DFT results

Q: What does WC give for AgCu3Sr2Te4 (space group C222) (remark: doubtful: it includes the strain energy of another functional's geometry)?
A: The mixing enthalpy with respect to I4/mmm SrAg2Te2 and I4/mmm SrCu2Te2 is 15.82 meV atom⁻¹.

Task: estimate the DFT-r2SCAN result for ordered In0.25Ga0.75Sb0.75As0.25 (space group Cm).
Answer: ΔHf -0.2 eV atom⁻¹

Task: estimate the DFT-HSE06 result for Ga3AsS2 (space group Immm) (remark: without LO-TO splitting).
Answer: highest optical phonon frequency at Γ 240 cm-1

Q: What does r2SCAN+rVV10 give for Mg2CuZnO4 (space group Pmm2)?
A: The volume per atom is 11 Å³ per atom.

Q: What does DFT-PBEsol give for Mg3Au2In (space group P4/mmm)?
A: The volume per atom is 19 Å³ per atom.

Task: estimate the LDA (VWN) result for NbHfN2 (space group P-3m1).
Answer: density of states within about 0.2 eV of the Fermi energy 0.301 states/eV per atom

Task: estimate the rVV10 result for Sc2O2Se (space group P-3m1).
Answer: bulk modulus 128 GPa

Q: What does r2SCAN+rVV10 give for CuNiIn2 (space group P4/mmm)?
A: The volume per atom is 16 Å³ per atom.

Task: estimate the DFT-r2SCAN result for GaNaFr2F6 (space group Fm-3m).
Answer: relative permittivity εr (electronic contribution, averaged over directions) 2.369, isotropically averaged refractive index n(λ → ∞) 1.539 and Δn (ne − no) 0.000

Q: What does SCAN give for CuRh2Ge (space group Fm-3m)?
A: The density of states within about 0.2 eV of the Fermi energy is 0.362 states/eV per atom and the ⟨vF⟩ is 5.531 10⁵ m/s.

Task: estimate the optB86b-vdW result for Bi2BaTe4 (space group R-3m).
Answer: calculated band gap Eg 0.5 eV

Q: What does r2SCAN+D3(BJ)-ATM give for ZrMo3C4 (space group I4/mmm) (on the lattice of ZrTa3C4)?
A: The density of states within about 0.2 eV of the Fermi energy is 0.579 states/eV per atom.

Task: estimate the DSH result for Ag2GeO3 (space group P212121).
Answer: calculated band gap Eg 2.3 eV
Experimentally, Ag2GeO3 (phase not stated) has a band gap of 1.8 eV.

Task: estimate the HISS result for Ni3Al2Bi (space group P-6m2).
Answer: volume per atom 15 Å³ per atom

Q: What does DFT-HSE06 give for K2Mg2PBi (space group P4mm)?
A: The calculated band gap Eg is 1.3 eV.

Q: What does WC give for Li2Be2PAs (space group P4mm)?
A: The volume per atom is 14 Å³ per atom.

Q: What does PET-MAD-S 1.6 (machine-learned potential) give for InAg3Sr2 (space group Cm) (at 1 GPa)?
A: The volume per atom is 26 Å³ per atom.

Q: What does DFT-HSE06 give for BiTlS2 (space group R-3m)?
A: The volume per atom is 27 Å³ per atom.
In the lab, it shows a volume of 26.59 Å³/atom (295 K, diffraction).

Task: estimate the N12 result for NbKF6 (space group Fm-3m).
Answer: calculated minimum direct energy gap 5.752 eV

Q: What does DFT-HSE06 give for Ni3FeB2 (space group Fmm2) (remark: not the ground state)?
A: The volume per atom is 9 Å³ per atom.

Q: What does DFT-r2SCAN give for Cd7Se4Te3 (space group R3m)?
A: The calculated density is 7.011 g/cm3, the average nearest-neighbor distance ⟨dNN⟩ is 2.904 Å, the cell parameter a is 4.130 Å, the lattice parameter c is 71.45 Å and the avg. NN distance at the Cd site (6 neighbors) is 2.931 Å.

Task: estimate the DFT-HSE06 result for In3AlAs3P (space group Pmm2).
Answer: calculated band gap Eg 1.0 eV

Task: estimate the DFT-r2SCAN result for CdZn3S3Se (space group R3m).
Answer: cell parameter a 7.902 Å, lattice parameter c 9.631 Å, calculated density 4.627 g/cm3 and average nearest-neighbor distance ⟨dNN⟩ 2.386 Å

Q: What does rev-vdW-DF2 give for ThBaRb2Te4 (space group P2/m) (remark: doubtful: it includes the strain energy of another functional's geometry)?
A: The ΔHf is -1.4 eV atom⁻¹.

Task: estimate the DFT-r2SCAN result for InCuSiS4 (space group I-4) (-0.5% biaxial strain in the (001) plane).
Answer: strain perpendicular to the (001) plane 0.600 %

Task: estimate the DFT (LDA) result for AlGaBeSe4 (space group I-4).
Answer: me* 0.17 m0

Q: What does DFT-r2SCAN give for Lu2SiSe (space group R-3m)?
A: The ab-plane ρ × λ is 46.97 10⁻¹⁶ Ω m².

Q: What does PET-MAD-S 1.6 (machine-learned potential) give for BiZn2Ba4AsSb2 (space group Pm)?
A: The bulk modulus is 32 GPa.

Q: What does MACE-MPA-0 (machine-learned potential) give for VRuHfSi2 (space group I-4m2)?
A: The ΔHf is -0.6 eV atom⁻¹.

Task: estimate the DFT-HSE06 result for CaBaAsBr (space group R-3m).
Answer: calculated band gap Eg 2.8 eV

Q: What does PET-OMat-S (machine-learned potential) give for InZn2Rh3 (space group P4/mmm)?
A: The lowest ω_opt(Γ) (< 0 if imaginary) is 92.22 cm-1.

Task: estimate the DFT-r2SCAN result for MgB2SeS3 (space group Cm) (+0.75% biaxial strain in the (100) plane) (remark: without LO-TO splitting).
Answer: highest optical phonon frequency at Γ 769 cm-1